Computed values

compound; symmetry; system; theory; remark; result; measured
ScPd5As; P4/mmm; -; MACE-MPA-0 (machine-learned potential); -; ΔEf -0.7 eV/atom; -
ordered Sc0.2In0.4Al0.4N; R3m; -; DFT-r2SCAN; -; "lattice parameter a 3.335 Å; c lattice constant 82.74 Å; ρ 4.984 g/cm3; mean nearest-neighbour (NN) spacing 1.996 Å"; -
MnCo4Fe; P6/mmm; -; rVV10; -; frequency of the lowest Γ-point optical mode (negative values denote imaginary frequencies) -116.3 cm⁻¹; -
MnHgSeTe; P-4m2; -; PET-OMat-S (machine-learned potential); not the ground state; V/N 31 Å³ per atom; -
LaMgAl4; F-43m; -; OFR2; -; V/N 20 Å³ per atom; -
Ni2Ru3Mo5; Cm; P = 5 GPa; DFT-PBEsol; -; density of states within about 0.2 eV of the Fermi energy 0.932 states/eV per atom; -
ZnCo2Sc3; P4/mmm; -; LDA (VWN)+SOC; "not the ground state; doubtful"; density of states within about 0.2 eV of the Fermi energy 0.656 states/eV per atom; -
Co4EuAs3; P4/mmm; -; DFT-HSE06; -; "density of states within about 0.2 eV of the Fermi energy 0.302 states/eV per atom; spin polarisation of the electronic states near the Fermi level 11.16 %; maximum spin magnetic moment on a single atom 6.929 Bohr magnetons"; -
AlIrCoTi; P4_222; lattice parameters set to TiCoNiAl values; DFT-r2SCAN; -; bulk elastic modulus 290 GPa; -
AlGa6AsSb6; R3m; P = 4 GPa; OFR2; -; density of states within about 0.4 eV of the Fermi energy 0.046 states/eV per atom; -
Fe3YBa2O8; P4/mmm; -; DFT-PBEsol; -; "density of states within about 0.4 eV of the Fermi energy 0.382 states/eV per atom; spin polarisation of the electronic states near the Fermi level -52.30 %; maximum spin magnetic moment on a single atom 3.052 Bohr magnetons"; ordered moment 3.49 μB (for Fe, 295 K, neutron powder diffraction)
Mo2Zr2S5Te3; P3m1; -; rVV10; -; "density of states within about 0.4 eV of the Fermi energy 0.451 states/eV per atom; VRH shear modulus G 14.78 GPa; Hill Young's modulus EH 39.70 GPa; stiffness matrix element C11 93.31 GPa; stiffness matrix element C12 55.44 GPa; stiffness matrix element C13 15.07 GPa"; -
Sn4CoOs; I422; -; PET-OMat-S (machine-learned potential); -; V/N 19 Å³ per atom; -
CuPdSbSeS; Cmc2_1; -; SevenNet-0 (machine-learned potential); -; V/N 21 Å³ per atom; -
Cd3GeO4; P1; -; DFT-r2SCAN; -; theoretical VBM–CBM gap 1.6 eV; -
MgBaAsF; P4/nmm; -; HSEsol; -; theoretical Eg^dir 2.168 eV; -
TaNb4N5; R-3m; at 4.5 GPa; DFT-r2SCAN; -; (V − V0)/V0 -1.339 %; -
Y3Co7Cu2; R-3m; -; DFT-r2SCAN; -; "ρ 7.529 g/cm3; mean nearest-neighbour (NN) spacing 2.560 Å; lattice parameter a 4.902 Å; c lattice constant 25.64 Å; ⟨d⟩ from the Cu site to its 12 NNs 2.668 Å"; -
Pt3Sr2Sb4; P-4m2; -; DFT-r2SCAN; -; density of states within about 0.2 eV of the Fermi energy 0.398 states/eV per atom; -
GaAlPSb; P-4m2; -; PET-OMAD-S (machine-learned potential); -; V/N 24 Å³ per atom; -
Ti2Sn; P63/mmc; -; SevenNet-0 (machine-learned potential); -; "VRH shear modulus G 20.84 GPa; Hill Young's modulus EH 58.86 GPa; stiffness matrix element C11 148.9 GPa; stiffness matrix element C12 115.2 GPa; stiffness matrix element C13 74.63 GPa; stiffness matrix element C33 178.0 GPa"; -
InAgSiSe4; I-4; -; DFT-r2SCAN; -; "directionally averaged hole effective mass (harmonic mean) 1.049 m_e; VRH shear modulus G 18.28 GPa; Hill Young's modulus EH 46.53 GPa; stiffness matrix element C11 50.29 GPa; stiffness matrix element C12 24.20 GPa"; -
PtRu5CoTa5; Imm2; -; DFT-HSE06; -; density of states within about 0.4 eV of the Fermi energy 0.480 states/eV per atom; -
tetragonal yttrium dicarbide; -; [110] axis strained uniaxially by -1%; DFT-HSE06; -; V/N 14 Å³ per atom; unstrained YC2 (I4/mmm): volume 13.95 Å³/atom (diffraction)